{"compound": "HfNb3Ti2N6", "space_group": "P3m1", "method": "DFT (PBEsol)", "ΔHf [eV/atom]": -1.56}
{"compound": "aluminum phosphide (AlP)", "space_group": "P4_2/mnm", "lab value": "AlP (F-43m): smallest direct gap = 3.62 eV (experimental value from Madelung's handbook)", "method": "BLYP", "computed minimum vertical band gap [eV]": 2.074}
{"compound": "KMgPCl6", "space_group": "P312", "method": "DFT (PBEsol)", "volume per atom [Å³/atom]": 26.9}
{"compound": "ZrIrGe", "space_group": "P-6m2", "lab value": "ZrIrGe (Pnma): band gap = 0 eV (a metal, no gap)", "method": "r2SCAN meta-GGA", "computed electronic band gap [eV]": 0.00}
{"compound": "NbSbP2O10", "space_group": "P4mm", "system": "+0.8% biaxial strain in the (001) plane", "method": "HISS+SOC", "computed minimum vertical band gap [eV]": 4.223}
{"compound": "CsCl-type ScZn", "lab value": "formation enthalpy = -83 kJ/mol (298 K, high-temperature direct synthesis calorimetry)", "method": "HSE06 hybrid DFT", "remark": "doubtful: it includes the strain energy of another functional's geometry", "ΔHf [eV/atom]": -0.40}
{"compound": "AgInAt4", "space_group": "I-4", "method": "r2SCAN+D4", "electron effective mass [m_0]": 0.27}
{"compound": "SnZrCl6", "space_group": "R-3", "system": "+0.8% uniaxial strain along [0001]", "method": "r2SCAN meta-GGA", "ΔE vs. the undeformed cell [meV atom⁻¹]": 0.126, "σ (uniaxial, tension positive) [GPa]": 0.182}
{"compound": "Ca2CdZn2Te5", "space_group": "I-4m2", "method": "DFT (PBEsol)", "ΔHf [eV/atom]": -0.73}
{"compound": "fluorite-type lutetium dihydride", "space_group": "Fm-3m", "lab value": "volume = 10.62 Å³/atom (diffraction)", "method": "DFT (PBEsol)", "volume per atom [Å³/atom]": 10.2}
{"compound": "ZrTiO2", "space_group": "P321", "method": "rSCAN", "remark": "doubtful: it includes the strain energy of another functional's geometry", "ΔH_mix relative to TiO (P-62m) and ZrO (P-62m) [meV atom⁻¹]": 38.32}
{"compound": "TiAgF6", "space_group": "P-1", "method": "SevenNet-l3i5 (machine-learned potential)", "remark": "without LO-TO splitting", "ω_max(Γ) [1/cm]": 566}
{"compound": "In2AlBP4", "space_group": "Amm2", "method": "DFT-LDA", "volume per atom [Å³/atom]": 19.8}
{"compound": "Cu2Sb-type MnAlGe", "space_group": "P4/nmm", "lab value": "volume = 15.15 Å³/atom (diffraction)", "method": "r2SCAN meta-GGA", "volume per atom [Å³/atom]": 14.8}
{"compound": "PbLaO2F", "space_group": "P2_1/m", "method": "TASK", "computed minimum vertical band gap [eV]": 4.392}
{"compound": "BaSr3SbBr5", "space_group": "Imm2", "system": "-2.4% biaxial strain in the (010) plane", "method": "DSH", "computed minimum vertical band gap [eV]": 2.737}